1. RhSn2 (space group Fm-3m): rSCAN near-Fermi-level density of states (DOS, window half-width ≈ 0.2 eV) 0.377 states/eV per atom, mean carrier speed at the Fermi energy 8.551 10⁵ m/s
2. HfS$_{3}$ (space group Cmcm), -1% biaxial strain in the (010) plane: HSE06+D3 unit-cell edge length a 5.024 Å, cell length b 18.54 Å, unit-cell parameter c 3.542 Å, density ρ 5.530 g/cm3, mean nearest-neighbour distance 2.312 Å, shortest S–X distance (X in the first shell) 2.058 Å [observed: unstrained HfS3 (P21/m): density 5.7 g/cm³]
3. Co$_{4}$FePtNi$_{12}$ (space group P$\bar{1}$), +1% uniaxial strain along [100]: EAM (force field) average volume per atom 11 Å³/atom
4. Li$_{3}$N (space group Pm$\bar{3}$m): hybrid DFT (HSE06) calculated band-gap energy 1.7 eV [observed: Li3N (hexagonal alpha-Li3N, P6/mmm): band gap 2.18 eV (single crystal, optical measurement)]
5. NbAu$_{6}$Zn (space group P4/mmm): DFT-LDA enthalpy of formation 0.0 eV atom⁻¹
6. TiPdPb (space group F-43m): SCAN enthalpy of formation -0.5 eV atom⁻¹
7. Fr$_{2}$NiF$_{6}$ (space group Fm$\bar{3}$m): hybrid DFT (HSE06) unit-cell edge length a 9.189 Å, density ρ 5.296 g/cm3, mean nearest-neighbour distance 2.115 Å, shortest F–X distance (X in the first shell) 1.779 Å, maximum distance from F to its first-shell neighbors 1.779 Å
8. Mo$_{2}$SnS$_{3}$Se$_{3}$ (space group P3m1): rev-vdW-DF2 average volume per atom 21 Å³/atom
9. tetragonal Mn$_{3}$Ga, at 4 GPa: DFT (r2SCAN) density ρ 7.816 g/cm3, mean nearest-neighbour distance 2.564 Å, shortest Ga nearest-neighbor distance 2.564 Å [observed: Mn3Ga (tetragonal, I4/mmm) at ambient pressure: density 7184 kg/m³ (300 K, from X-ray cell)]
10. Sr$_{2}$PtAuGa$_{12}$ (space group I4/mmm), +2% biaxial strain in the (100) plane: r²SCAN+SOC near-Fermi-level density of states (DOS, window half-width ≈ 0.4 eV) 0.276 states/eV per atom
11. BaRu2Ge2 (space group Fddd), -1.5% biaxial strain in the (010) plane: DFT (PBEsol) near-Fermi-level density of states (DOS, window half-width ≈ 0.2 eV) 0.287 states/eV per atom, strain energy E$_{s}$ 5.534 meV atom⁻¹, average in-plane stress (tensile positive) -2.803 GPa
12. HfSnSe$_{4}$ (space group P$\bar{3}$m1): r²SCAN+D3(BJ) average volume per atom 26 Å³/atom